V5Se8 (space group P-1) was studied in DFT (PBEsol), where its magnetic moment per atom equals 0.00 Bohr magnetons per atom. Within r2SCAN meta-GGA, orthorhombic UZr2C3 (space group Fddd, #70) is found to have a G of 132 GPa and a Young's modulus (Y) of 332 GPa. The (101) surface of Pt2Si (space group I4/mmm) was studied in r2SCAN meta-GGA, where its workfunction equals 4.96 eV. In experiments on Pt2Si (I4/mmm), the work function is 5.6 eV. Within r2SCAN meta-GGA, V2W3Bi (space group I4/mmm) is found to have a magnetic moment per atom of 0.22 Bohr magnetons per atom. Within r2SCAN meta-GGA, chalcopyrite ZnSiN2 (element: Si) is found to have a mean Si 2p3/2 core-level shift due to screening of 1.36 eV. monoclinic Y3Sc7O14 (space group Cm, #8) was studied in DFT (PBEsol), where its volume equals 11.4 A^3/atom. Within HSE06 hybrid DFT, cubic Cd3BeO4 (space group P-43n, #218) is found to have a theoretical bandgap of 1.41 eV. Within r2SCAN meta-GGA, Ti3Ta4Ni19Te2 (space group P-4m2) is found to have a formation energy of -0.37 eV atom⁻¹. orthorhombic Mg2TiO4 (space group Pnma, #62) was studied in r2SCAN meta-GGA, where its theoretical bandgap equals 4.85 eV. the rhombohedral LuGaF6 (0001) surface (space group R-3, #148) was studied in r2SCAN meta-GGA, where its E_surf equals 0.94 J m⁻². Within r2SCAN meta-GGA, Mg2RuH6 (space group Fm-3m) is found to have a G of 57 GPa and a Young's modulus (Y) of 139 GPa. CsCl-type CoGa was studied in r2SCAN meta-GGA, where its theoretical bandgap equals 0.00 eV. tetragonal Fe4BeGeB2 (space group I4/mcm, #140) was studied in r2SCAN meta-GGA, where its bulk modulus equals 196 GPa. Within r2SCAN meta-GGA, monoclinic TaN (space group Pm, #6) is found to have a volume of 11.0 A^3/atom. In the lab, TaN (P6/mmm) shows a volume of 11.28 Å³/atom (diffraction). trigonal Y3Nb6C8 (space group P-31m, #162) was studied in r2SCAN meta-GGA, where its formation energy equals -0.55 eV atom⁻¹. the monoclinic TaVO4 (010) surface (space group P2/c, #13) was studied in r2SCAN+rVV10, where its E_surf equals 1.53 J m⁻². the tetragonal TaNb (110) surface (space group P4/nmm, #129) was studied in r2SCAN meta-GGA, where its workfunction equals 4.70 eV. Within r2SCAN+rVV10, monoclinic KTmZrSe4 (space group P2/c, #13) is found to have a formation energy of -1.83 eV atom⁻¹. Within HSEsol, monoclinic K2TlSc3O6 (space group C2/m, #12) is found to have a volume of 13.6 A^3/atom. trigonal WMoO6 (space group P3, #143) was studied in r2SCAN+U, where its D_calc equals 5.23 g/cm3 and its signed distance to the hull of all other phases (positive above) equals 11 meV atom⁻¹. W4CoNi4Pt3 (space group Pmm2) was studied in r2SCAN meta-GGA, where its volume equals 13.4 A^3/atom. trigonal Mg3Sc2Al8Te8S10 (space group P-3m1, #164) was studied in HSE06+D3, where its magnetic moment per atom equals 0.00 Bohr magnetons per atom. Tl2InAlP4 (space group I-4) was studied in r2SCAN+rVV10, where its G equals 34 GPa and its Young's modulus (Y) equals 88 GPa. triclinic Na18PtV5Cl36 (space group P-1, #2) was studied in HSE06 hybrid DFT (remark: the magnetic order is undecided), where its magnetic moment per atom equals 0.18 Bohr magnetons per atom. Within r2SCAN+rVV10, MoAlB MAB phase (space group Cmcm) is found to have a bulk modulus of 228 GPa. When it is measured, the bulk modulus is 232.9 GPa (layered orthorhombic MoAlB, ceramic, 300 K, resonant ultrasound spectroscopy). Within r2SCAN meta-GGA, orthorhombic NbWB (space group Cmcm, #63) is found to have a magnetic moment per atom of 0.00 Bohr magnetons per atom. Ba3MoO6 (space group P21/c) was studied in HSE06 hybrid DFT, where its theoretical minimum direct band gap equals 3.65 eV. tetragonal HfTiC2 (space group P4/mmm, #123) was studied in r2SCAN meta-GGA, where its formation energy equals -0.97 eV atom⁻¹. orthorhombic V2WCo3GaGe2 (space group Imm2, #44) was studied in r2SCAN meta-GGA, where its G equals 101 GPa and its Young's modulus (Y) equals 260 GPa. ZnAlAsS (space group Pca21) was studied in r2SCAN meta-GGA, where its D_calc equals 3.91 g/cm3, its signed distance to the hull of all other phases (positive above) equals 7 meV atom⁻¹ and its crystal binding energy relative to isolated atoms equals 3.52 eV atom⁻¹. NiZnP (space group P4/nmm) was studied in r2SCAN meta-GGA, where its formation energy equals -0.34 eV atom⁻¹. Within r2SCAN meta-GGA, Hf4MoTe4 (space group I4/m) is found to have a bulk modulus of 72 GPa.